Computed values

We ran PET-OMat-S (machine-learned potential) on a 2D form of MoSTe (+2% biaxial strain in its plane) and found that its E_strained − E_unstrained is 10.34 meV per atom and its mean normal membrane stress (tension positive) is 2.408 N/m. When silica [Fd-3m, cubic] (-2% biaxial strain in the (110) plane) is calculated with PW91, the calculated lowest direct band-gap energy E_dir is 5.839 eV. In experiments on unstrained SiO2 (P42/mnm), the optical gap is 8.75 eV (single crystal, 290 K, optical absorption threshold). When WMoN2 [Pmm2, orthorhombic] is calculated with PBEsol (remark: without LO-TO splitting), the highest optical phonon frequency at Γ is 583 cm^-1. When SnHfSi2O8 [Cmmm, orthorhombic] is calculated with PBE, the volume is 10.3 Å^3/atom. We ran PBEsol on InAl4P5 [R3m, rhombohedral] (+0.5% uniaxial strain along [0001]) and found that its cell length a is 3.920 Å, its c is 48.35 Å, its ρ is 2.924 g/cm3, its average distance from each atom to its closest neighbor is 2.384 Å, its minimum first-shell coordination distance d_min of In is 2.477 Å and its longest In–X distance (X = first-shell neighbor) is 2.544 Å. We ran PBE on GeSi3O8 [P-4, tetragonal] (remark: doubtful) and found that its harmonic mean of the directional hole effective masses is 5.711 m₀. We ran revTPSS on CoAg [P-6m2, hexagonal] (remark: doubtful: it includes the strain energy of another functional's geometry) and found that its E_form is 0.43 eV/atom. When HfTiSi4 [Amm2] is calculated with r2SCAN+rVV10, the density of states within about 0.2 eV of the Fermi energy is 0.210 states/eV per atom. We ran PBE on HfZr5Ti4Si6 [Amm2, orthorhombic] (+2% biaxial strain in the (001) plane) and found that its volume is 18.0 Å^3/atom. When FeNiAl5 [Amm2] is calculated with PBE, the net spin moment is 0.00 μB per atom. When a sheet of TaHfSe2S2 is calculated with PBEsol, the E_form is -1.16 eV/atom. We ran PET-OMat-S (machine-learned potential) on BaCaNb2O6 [P4/mmm] (-3% biaxial strain in the (001) plane, other dimensions held) and found that its E_strained − E_unstrained is 35.28 meV per atom and its average in-plane stress (σxx + σyy)/2 (tensile > 0) is -14.78 GPa.